According to DFT (PBE), In4S5Se (C2) has a lowest optical phonon at the zone centre (negative if imaginary) of 53.80 cm⁻¹.
At the hybrid DFT (HSE06) level, the (010) face of CNY (C2/m) (5.6 Å thick film) shows a computed smallest direct gap of 0.959 eV.
According to revPBE, the (001) face of Au3Cd2 (C2/m) (14.2 Å thick film) (remark: doubtful: it includes the strain energy of another functional's geometry) has a surface energy of 0.69 J/m2.
According to DFT (r2SCAN), C2Hf2NZr (C2/m) has a volume of 12.3 Å³/atom.
At the PET-MAD-S 1.6+D3(BJ) (machine-learned potential) level, BiI3 (bismuth iodide) (P-31m) shows a volume of 42.3 Å³/atom. Measurements on BiI3 (R-3) find a volume of 42.23 Å³/atom (diffraction).
At the DFT (PBE) level, the (110) face of As4OsRu (P2/m) (8.0 Å thick film) shows a work function of 4.88 eV.
At the r2SCAN+rVV10 level, Pb2SeSnTe2 (P-3m1) shows a computed band gap of 0.46 eV.
According to DFT-LDA, RbC8 (rubidium graphite) (P6/mmm) has a shear modulus (Hill average) of 74.50 GPa, a Young's modulus (Hill average) of 182.9 GPa, an elastic constant C11 of 638.1 GPa, an elastic constant C12 of 98.61 GPa, an elastic constant C13 of 10.21 GPa and an elastic constant C33 of 54.65 GPa.